DFT results

Crystal & Space group & Theory & Result & lab value \\
\hline
Mn2FeO3 & Immm, No. 71 & r2SCAN+U & density ρ 5.53 g/cm³; energy relative to the most stable decomposition products 22 meV/atom & - \\
CsGeI3 & R3m, No. 160 & rev-vdW-DF2 & density ρ 4.61 g/cm³; energy relative to the most stable decomposition products 8 meV/atom & - \\
LaPd2Ga & Cmcm, No. 63 & r2SCAN meta-GGA & incompressibility 93 GPa & - \\
NaLiMgSi & F-43m, No. 216 & r2SCAN meta-GGA & volume 18.1 Å³/atom & - \\
YMn2B2 & I4/mmm, No. 139 & r2SCAN meta-GGA & formation energy -0.38 eV/atom & - \\
BaCrCl4 & I4/mcm & r2SCAN+U & net magnetic moment μ 0.00 μB/atom & - \\
LiVTcO5 & P-1, No. 2 & r2SCAN+U & maximum local moment m_max 1.39 μB; magnetization 0.00 T; energy change from FM to the most stable non-FM ordering -206 meV per magnetic atom & - \\
SrBiCo2O6 & P1 & r2SCAN meta-GGA & formation energy -1.59 eV/atom & - \\
K2B3O4F(BF4)2 & P1, No. 1 & DFT (PBE) & net magnetic moment μ 0.00 μB/atom & - \\
Fe3O2F5 & Cc, No. 9 & r2SCAN+U & formation energy -2.30 eV/atom & - \\
TaFeB & P-62m, No. 189 & r2SCAN meta-GGA & incompressibility 262 GPa & - \\
BiSeI & Pnma & HSE06+D3 & formation energy -0.47 eV/atom & formation enthalpy = -102.7 kJ/mol (powder, 298 K, EMF of concentration cells) \\